Q: What does r2SCAN give for the (11-20) surface of BaS (barium sulfide) (P63/mmc) (8.7 Å thick)?
A: The electron affinity χ is 1.73 eV.
Experiment gives BaS (cubic, Fm-3m) an electron affinity of 0.84 eV (800 K).

Q: What does PET-MAD-S 1.6 (machine-learned potential) give for ScNbPTe2 (R3m) (remark: doubtful: it includes the strain energy of another functional's geometry)?
A: The enthalpy of formation is -0.99 eV atom⁻¹.

Task: estimate the PBEsol result for a neutral H interstitial in Ga2AsSb (R3m) (32-atom cell).
Answer: largest displacement of a host atom 0.461 angstrom

Q: What does PBEsol give for Al substituting for Ge (site 2 of 3) in ordered WGe0.75Si1.25 (Amm2) (1/6 substitution)?
A: The substitutional energy is -0.51 eV.

Q: What does LDA give for the (11-20) surface of ordered InP0.4As0.6 (R3m) (8.5 Å thick)?
A: The calculated smallest direct gap is 1.056 eV.
In the lab, InP0.4As0.6 (alloy, F-43m) shows a band gap of 0.79 eV (film, 77 K, photoluminescence).

Q: What does rev-vdW-DF2 give for SnGe2Si9 (Cm) (remark: doubtful: it includes the strain energy of another functional's geometry)?
A: The enthalpy of formation is 0.05 eV atom⁻¹.

Q: What does r2SCAN+rVV10 give for RuIr (P4/mmm) (remark: doubtful)?
A: The N(E) within ~0.4 eV of EF is 0.883 states/eV per atom and the mixing energy relative to Ir and Ru in the Fm-3m structure is -81.62 meV atom⁻¹.

Task: estimate the PBE+D3(BJ) result for a sheet of W2MoS6 (Cm) (1 ML).
Answer: enthalpy of formation -0.87 eV atom⁻¹

Task: estimate the HSE06@PBE result for P substituting for O (3-fold site) in SrAg4PbO4 (C2) (1 in 12).
Answer: calculated widest band gap in the vicinity of the Fermi level 0.993 eV, calculated HOMO-LUMO gap 0.905 eV, total magnetization of the cell 1 μ_B and largest atomic spin magnetic moment 0.168 μ_B

Q: What does PET-MAD-S 1.6 (machine-learned potential) give for Pt3Au2Cu (C2/m)?
A: The bulk elastic modulus is 188 GPa.

Q: What does PBEsol give for the (1 0 0) surface of Hf4CN (Cmmm) (7.5 Å thick)?
A: The N(E) within ~0.2 eV of EF is 0.794 states/eV per atom.

Q: What does r2SCAN give for Y2ScAlO6 (R3)?
A: The electron effective mass is 1.68 m₀.

Task: estimate the PBE+D3 result for the (110) surface of RbKCl2 (P4/mmm) (19.7 Å film) (remark: doubtful: it includes the strain energy of another functional's geometry).
Answer: E_surf 0.20 J m-2

Q: What does vdW-DF give for the (11-20) surface of NiHI (P63/mmc) (8.8 Å thick)?
A: The E_surf is 0.29 J m-2.

Q: What does PET-OMat-S (machine-learned potential) give for a neutral Cl vacancy defect in a sheet of CoCl2 (cobalt chloride) (supercell of 36 atoms, under chlorine-rich conditions)?
A: The E_f is 1.74 eV.

Task: estimate the vdW-DF result for rock-salt indium phosphide (remark: doubtful).
Answer: N(E) within ~0.4 eV of EF 0.499 states/eV per atom